hexagonal LaMg2(10-11) slab (space group No. 194), top layer 2 Mg, then Mg; r2SCAN; electron work function: 3.50 eV
trigonal Bi4GeTe7 (space group No. 164); r2SCAN+rVV10; E_hull: 11 meV per atom; cohesive energy: 2.87 eV atom⁻¹; theoretical density: 7.44 g/cm³; formation energy with SOC: -0.160 eV atom⁻¹ [experimental value: density 7.638 g/cm³ (trigonal, calculated from X-ray cell), formation enthalpy -191 kJ/mol, or -0.165 eV/atom (quantitative DTA)]
scheelite-type CaSeO4, calcium monovacancy, equilibrated with the crystal's decomposition phases; r2SCAN with HSE06 band edges (remark: further charges may be stable); defect formation enthalpy with the Fermi energy at midgap: 2.16 eV
cinnabar (HgS) (space group No. 154), mercury-site nickel; r2SCAN+rVV10 with HSE06 band edges; emission bandwidth at room temperature for hole capture by a center of charge -1: 0.32 eV
monoclinic MoAs2(001) slab (space group No. 12), top layer As, then Mo; r2SCAN; electron work function: 5.08 eV
alpha-SnSe(011) slab, top layer Se, then Sn, from the bulk band edges; r2SCAN+rVV10; electron affinity: 4.09 eV [experimental value: SnSe (orthorhombic (GeS-type, Pnma)): electron affinity 4.03 eV ((100) face, photoemission plus optical absorption)]
B20 PtAl(111) slab (space group No. 198), top layer Pt, then 3 Al; r2SCAN; electron work function: 4.72 eV
h-BN (space group P63/mmc), Mg on B's site next to Mg on B's site; HSE06 (remark: Mg_B–Mg_B(+2) can rearrange into a lower defect; the host may rearrange around Mg_B–Mg_B(+2); Mg_B–Mg_B can rearrange into a lower defect); spin magnetic moment in the +2 charge state: 2 μ_B
orthorhombic TlHgAsS3(111) slab (space group No. 64), top layer S, then TlS, from the bulk band edges; r2SCAN+rVV10; electron affinity: 4.00 eV
hexagonal GaN, defect pair of gallium-site lithium and gallium-site germanium; HSE06; E(+1/0) - E_VBM: 0.24 eV; E_CBM - E(+1/0): 2.96 eV; E(0/-1) - E_VBM: 0.80 eV; E_CBM - E(0/-1): 2.40 eV
Li2MoO4 (space group R-3), (21-31) surface, ending in Li over Li and O; r2SCAN; vertical relaxation of surface lithium (negative towards the centre of the slab): -0.66 Å
triclinic Rb3GePSe7 (space group No. 2), germanium monovacancy; r2SCAN+rVV10 with HSE06 band edges (remark: further charges may be stable); ZPL energy for hole capture by the -2 charge state: 1.47 eV; reorganization energy for hole capture by the q = -2 defect: 0.43 eV; mean phonon energy of the q → q + 1 hole-capture transition with q = -2: 12 meV; lower-bound estimate of the Huang–Rhys parameter S for hole trapping in charge state -2: 36.4; crossing-point barrier for nonradiative multiphonon hole capture by the center in charge state -2: 0.63 eV; luminescence peak if a centre of charge -2 captures a hole radiatively: 1.04 eV
Y11Ni4In9 (space group Cmmm), (110) surface, ending in half a plane of Y over YIn; r2SCAN; vertical relaxation of surface yttrium (negative towards the centre of the slab): -0.03 Å
monoclinic Pb3Pa2Se8 (space group No. 12), neutral protactinium monovacancy, Pa-rich; r2SCAN+rVV10; ΔEf: 6.25 eV
Hf3Si2 (space group P4/mbm), neutral Si vacancy, Si-rich; r2SCAN; formation energy before geometry optimization: 3.65 eV
cubic ScF3(100) slab (space group No. 221), top layer a half-occupied layer of F, then ScF2; r2SCAN; vertical relaxation of surface fluorine (negative towards the centre of the slab): 0.02 Å